Computed values

Mo₂SeTe₃ in P3m1, #156 / LDA / V/N 23 A^3/atom
BiIn₂Au₃ in C2/m, #12 / PBEsol / V/N 22 A^3/atom
InPdLi₂ in F4̄3m, #216 / PBE / electronic DOS in a window of about ±0.2 eV centered on the Fermi energy 0.384 states/eV per atom / avg. Fermi velocity vF 8.659 10⁵ m/s
SnSe2, sheet, +2.4% uniaxial strain in its plane, at right angles to a shortest lattice vector / WC / calculated E_gap 0.6 eV
wurtzite cuprous chloride in P6₃mc, #186 / PBE / hole conductivity effective mass (directional harmonic mean) 0.908 m_e [measured: CuCl (F-43m): hole mass = 2 m_e]
Ag₄NaSb₂ in R3̄m, #166, +3% [11̄00] uniaxial strain / rev-vdW-DF2 / V/N 23 A^3/atom
Ni₂Co₂GeSi₃ in Pm, #6 / WC / electronic DOS in a window of about ±0.2 eV centered on the Fermi energy 0.368 states/eV per atom
ilmenite potassium metaantimonate / rev-vdW-DF2 / calculated minimum direct band gap 2.736 eV
Mo₂SSe₃, free-standing 2D crystal / PBE (remark: doubtful) / electron affinity 3.7 eV
TiPbO₂Se in P4mm, #99 / PBEsol / E_f -1.8 eV atom⁻¹
B2 CoAl in Pm-3m / PBE / V/N 12 A^3/atom
LaAgHf2O6 in P4/mmm / SCAN (remark: doubtful) / hole conductivity effective mass (directional harmonic mean) 1.753 m_e
MAX-phase GaMo₂C, -3.6% (112̄0) biaxial strain / r²SCAN / lattice parameter a 3.014 Å / c lattice constant 12.60 Å / D_calc 8.836 g/cm^3 / mean nearest-neighbour distance 2.214 Å / minimum first-shell distance around Ga 2.677 Å / maximum first-shell Ga–neighbour separation r_max 3.192 Å [measured: unstrained GaMo2C (P63/mmc): a = 3.01, c = 13.18 Å (powder), density = 8.79 g/cm³ (theoretical density from lattice parameters)]
SnPbCTe in R3m, #160 / rev-vdW-DF2 / V/N 25 A^3/atom
ZnZrN2 in Ima2, on the lattice of SnZrN2 / PBEsol / effective mass of electrons 0.69 m_e
Ta2Al3C4 in P63/mmc, +2% biaxial strain in the (11-20) plane / PBEsol / V/N 11 A^3/atom
yttrium orthoaluminate in R32, #155 / PBE (remark: doubtful) / hole conductivity effective mass (directional harmonic mean) 1.732 m_e
zinc-blende SiGe / GFN1-xTB (tight binding) / V/N 23 A^3/atom
CaSrSb₄O₁₂ in P3̄1m, #162 / HSE06@PBE / calculated E_gap 4.7 eV
titanium orthosilicate in P2, #3, -1.2% [010] uniaxial strain / PBEsol / elastic strain energy 0.557 meV/atom / uniaxial tensile stress (negative in compression) -0.923 GPa
W₃ZrSi₂Ge₂ in Pmm2, #25 / PET-OMat-S (machine-learned potential) (remark: doubtful: it relaxed to a cell whose proportions differ from the given one's by over 8%) / bulk modulus 171 GPa
LiSrLaSn3O9 in P3m1 / SevenNet-0 (machine-learned potential) / V/N 14 A^3/atom
Mn₂PAsS₆, free-standing 2D crystal / PBE / magnetic moment 0.4 μ_B/atom
InAlAsBi in R3m / LDA / V/N 29 A^3/atom